{"formula": "SrSi4O9", "sg": "C2/m", "xc": "r²SCAN", "volume [Å³/atom]": 13.6}
{"formula": "Mo3P", "sg": "I-42m", "xc": "r2SCAN+rVV10", "volume [Å³/atom]": 14.4, "lab value": "volume = 14.46 Å³/atom (173 K, diffraction)"}
{"formula": "K2Hf2Se5", "sg": "Cmc21", "xc": "r²SCAN", "volume [Å³/atom]": 29.0}
{"formula": "Cs4Nb20S41", "sg": "P3m1", "xc": "r2SCAN+rVV10", "volume [Å³/atom]": 23.2}
{"formula": "BaAu2O4", "sg": "I4_1/a", "xc": "r²SCAN", "volume [Å³/atom]": 15.4, "lab value": "volume = 15.14 Å³/atom (diffraction)"}
{"formula": "Li4Cu(C6H4O3N)4(OH)·3H2O", "sg": "P1", "xc": "r2SCAN+D4", "volume [Å³/atom]": 9.6}
{"formula": "ErNi6Pt24Pb", "sg": "P4/mmm", "xc": "r²SCAN", "volume [Å³/atom]": 15.1}
{"formula": "Cu15Sn16Br", "sg": "R-3m", "xc": "r2SCAN+rVV10", "volume [Å³/atom]": 19.1}
{"formula": "Ti14W4B4C17", "sg": "R-3m", "xc": "GGA-PBEsol", "volume [Å³/atom]": 9.7}
{"formula": "MoGeSi", "sg": "Cmcm", "xc": "r²SCAN", "volume [Å³/atom]": 14.2}
{"formula": "B2 HfCo", "sg": "Pm-3m", "xc": "r²SCAN", "volume [Å³/atom]": 15.9, "lab value": "volume = 15.84 Å³/atom (diffraction)"}
{"formula": "Fe3Rh2Ga", "sg": "P4/mmm", "xc": "r²SCAN", "volume [Å³/atom]": 12.8}
{"formula": "V7S13", "sg": "P-1", "xc": "r2SCAN+rVV10", "volume [Å³/atom]": 18.1}
{"formula": "NaLi2Mg6Ga3Te12", "sg": "I-42m", "xc": "r2SCAN+rVV10", "volume [Å³/atom]": 32.3}
{"formula": "Sr2ZnO3", "sg": "Imm2", "xc": "r²SCAN", "volume [Å³/atom]": 15.0}
{"formula": "ZrTaSi2AsSe", "sg": "P4/nmm", "xc": "r²SCAN", "volume [Å³/atom]": 17.8}
{"formula": "MoGaAl", "sg": "I41/amd", "xc": "HSE", "volume [Å³/atom]": 14.9}
{"formula": "Lu7GeNb7WO32", "sg": "P1", "xc": "r²SCAN", "volume [Å³/atom]": 12.0}
{"formula": "tetragonal spinel Zn2GeO4", "xc": "r²SCAN", "volume [Å³/atom]": 10.4, "lab value": "Zn2GeO4 (R-3): volume = 13.41 Å³/atom (diffraction)"}
{"formula": "NaLi17Cu9Sn9", "sg": "P3m1", "xc": "r2SCAN+rVV10", "volume [Å³/atom]": 15.4}
{"formula": "Ti3Sn4OsO16", "sg": "Pmmm", "xc": "r2SCAN+rVV10", "volume [Å³/atom]": 11.3}
{"formula": "Hf7Pd35Te12", "sg": "I4/mmm", "xc": "r²SCAN", "volume [Å³/atom]": 19.6}
{"formula": "Cu7GaAl6O14", "sg": "R-3", "xc": "HSEsol", "volume [Å³/atom]": 9.9}
{"formula": "PdIn2O4", "sg": "P2_1/c", "xc": "r2SCAN+rVV10", "volume [Å³/atom]": 12.3}
{"formula": "CsTa16C8P4O2Se6", "sg": "P-6m2", "xc": "r²SCAN", "volume [Å³/atom]": 18.1}
{"formula": "Rb3Ta2As4O12I", "sg": "P21/c", "xc": "r²SCAN", "volume [Å³/atom]": 19.7}
{"formula": "Zr2Be17", "sg": "R-3m", "xc": "r2SCAN+rVV10", "volume [Å³/atom]": 9.4}
{"formula": "KCa3Dy2Ru6Si6", "sg": "P4mm", "xc": "r²SCAN", "volume [Å³/atom]": 21.8}
{"formula": "Pd3Au3Zn2Al4", "sg": "P-3m1", "xc": "r²SCAN", "volume [Å³/atom]": 14.9}
{"formula": "vysotskite (PdS)", "sg": "P42/m", "xc": "r²SCAN", "volume [Å³/atom]": 17.4, "lab value": "volume = 17.08 Å³/atom (diffraction)"}
{"formula": "Sc12Co6Sb", "sg": "Im-3", "xc": "r²SCAN", "volume [Å³/atom]": 19.1}
{"formula": "Cu3TaSe2S2", "sg": "F-43m", "xc": "r²SCAN", "volume [Å³/atom]": 21.7}